First-principles data

Compound  Space group  System  Functional  Volume [Å³/atom]  experimental value
AuLaGe  P6₃mc  at 0.5 GPa  DFT-PBEsol  23  AuLaGe (P63mc) at ambient pressure: volume = 23.45 Å³/atom (diffraction)
SnHfC₂  P-4m2  -  DFT-PBEsol  16  -
2H-cuprous aluminate  -  -  DFT-PBEsol  10  volume = 9.99 Å³/atom (diffraction)
ordered Ta₀.₇₅Nb₀.₂₅C  I4/mmm  -  PET-OMAD-S (machine-learned potential)  11  -
rock-salt zirconium monoboride  -  -  PET-OMAD-S (machine-learned potential)  14  -
GaAs (gallium(III) arsenide)  -  -1.5% biaxial strain in the (111) plane  PET-OMat-S (machine-learned potential)  23  unstrained GaAs (F-43m): volume = 22.59 Å³/atom (diffraction)
Li (lithium metal)  Im-3m  +1.6% biaxial strain in the (001) plane  PET-OMAD-S (machine-learned potential)  20  unstrained Li (Im-3m): volume = 21.61 Å³/atom (293 K, diffraction)
LaAlGe (lanthanum aluminum germanide)  P4/nmm  -  PET-OMat-S (machine-learned potential)  23  LaAlGe (I41md): volume = 23.23 Å³/atom (diffraction)
GaAlN2  R-3m  -  DFT-PBEsol  9  -
cubic scandium mononitride  -  +1% uniaxial strain along [001]  DFT-r2SCAN  11  unstrained ScN (Fm-3m): volume = 10.94 Å³/atom (diffraction)
hcp cadmium metal  P6₃/mmc  +0.75% biaxial strain in the (10-10) plane  DFT-PBE  22  unstrained Cd (P63/mmc): volume = 21.59 Å³/atom (diffraction)
Hf₂Ge  I4/mcm  at 3 GPa  SevenNet-0 (machine-learned potential)  19  -
Ta₂NbCN₂  P-6m2  -  DFT-r2SCAN  11  -
Sc₂InN₃  I-4m2  -  DFT-PBEsol  15  -
B2 AuZn  Pm-3m  -  DFT (LDA)  15  volume = 15.58 Å³/atom (diffraction)
TaKSe₃  Pm-3m  -  DFT-PBEsol  26  -
Ti₂CSn MAX phase  P6₃/mmc  +1% uniaxial strain along [0001]  PET-OMat-S (machine-learned potential)  15  -
WVSi  F-43m  -  PBE+rVV10L  17  -
BiH3  Pm-3m  -  PET-OMat-S (machine-learned potential)  19  -
ordered Hf₀.₅Zr₀.₅N  P-6m2  -  DFT-PBE  12  -
LaNi2P2  I4/mmm  -  DFT-PBEsol  15  volume = 15.47 Å³/atom (diffraction)
YPtAs  F-43m  -  PET-OMAD-S (machine-learned potential)  21  -
Rh (rhodium metal)  -  -  PET-OMAD-S (machine-learned potential)  13  volume = 13.75 Å³/atom (diffraction)
Sn₂Ir  Fm-3m  -  PW91  22  volume = 21.22 Å³/atom (diffraction)
3C-silicon carbide  -  at 20 GPa  SCAN  10  SiC (F-43m) at ambient pressure: volume = 10.35 Å³/atom (diffraction)
Ga₂Ni  P-3m1  -  DFT-PBEsol  14  -
Mo (molybdenum)  -  -  DFT-PBEsol  15  volume = 15.59 Å³/atom (diffraction)
Ti₂Co  Fm-3m  -  PET-OMat-S (machine-learned potential)  16  Ti2Co (Fd-3m): volume = 12.70 Å³/atom (diffraction)
ZnBeS₂  P-4m2  +0.5% uniaxial strain along [100]  PET-OMat-S (machine-learned potential)  17  -
zinc-blende ZnSe  F-43m  +2.4% biaxial strain in the (001) plane  PET-MAD-S 1.6 (machine-learned potential)  23  unstrained ZnSe (F-43m): volume = 22.76 Å³/atom (diffraction)
GaB₃As₄  P-43m  -  PET-OMAD-S (machine-learned potential)  16  -
L10 ZnPt  -  at 2.5 GPa  DFT-PBEsol  14  ZnPt (P4/mmm) at ambient pressure: volume = 14.40 Å³/atom (diffraction)